PBEsol gives VTaSe5 (I4mm) an average volume per atom of 36 Å^3/atom.
SevenNet-0 (machine-learned potential) gives Pt3NiSi4 (Pm) (remark: without LO-TO splitting) an ω_max(Γ) of 359 cm-1.
LDA predicts that zinc-blende chromium monoantimonide (remark: doubtful: it includes the strain energy of another functional's geometry) has a formation energy of 0.9 eV per atom. Measurements on CrSb (P63/mmc) find a formation enthalpy of -5.999 kJ/mol (powder, 298 K, high-temperature direct synthesis calorimetry).
r²SCAN predicts that IrRhCu6 (P-6m2) has a DOS within ~0.2 eV of E_F of 0.821 states/eV per atom.
MACE-MPA-0 (machine-learned potential) predicts that Al2NiW (Fm-3m) has a Voigt–Reuss–Hill shear modulus of 41.07 GPa, a Hill Young's modulus E_H of 114.7 GPa, an elastic stiffness coefficient c11 of 215.8 GPa, an elastic stiffness coefficient c12 of 169.9 GPa, an elastic stiffness coefficient c44 of 60.56 GPa and a ν (Hill average) of 0.397.
SevenNet-0+D3(BJ) (machine-learned potential) gives CdMg2ZnS3Se (Cm) (+2.4% biaxial strain in the (001) plane, other dimensions held) a strain-induced change in total energy of 9.878 meV per atom and a mean in-plane normal stress in the tension-positive convention of 2.719 GPa.
r²SCAN gives Mn2RbF7 (Cmmm) a net spin moment of 0.0 μB per atom.
PBE+D3(BJ) predicts that NbSeS (P-6m2) (remark: doubtful) has a DOS within ~0.4 eV of E_F of 0.698 states/eV per atom.
PBE gives ZnHgC2O6 (R-3) an average volume per atom of 11 Å^3/atom.
rVV10 predicts that BN (boron nitride) (Fm-3m) has a bulk modulus B of 354 GPa. In experiments on BN (zinc blende, F-43m), the bulk modulus is 400 GPa (Brillouin scattering).
rSCAN gives hcp hafnium metal a DOS within ~0.2 eV of E_F of 0.729 states/eV per atom.
PBE gives NiAs-type molybdenum mononitride (P6_3/mmc) a ρ of 8.981 g/cm³, an average nearest-neighbor distance of 2.176 Å, a lattice constant a of 2.924 Å, a c of 5.493 Å and a mean bond length between the Mo site and its 6 nearest neighbours of 2.176 Å. When MoN (phase not stated) is measured, the density is 9180 kg/m³.
LDA gives WTaN2 (Imm2) (+1.5% isotropic strain within the (001) plane) a DOS within ~0.2 eV of E_F of 0.364 states/eV per atom and a mean Fermi velocity ⟨v_F⟩ of 5.265 10⁵ m/s.
r2SCAN+D3(BJ) predicts that BiSb3Se3Te3 (R3m) (at p = 1.5 GPa) has a ΔV/V of -3.971 %.
LDA gives ordered Sn0.125Ge0.25Si0.625 (P3m1) (at p = 6 GPa) an average volume per atom of 20 Å^3/atom.
PBE+D3(BJ) gives CuAu-I ordered In0.5Ga0.5As (P-4m2) (remark: without LO-TO splitting) an ω_max(Γ) of 239 cm-1.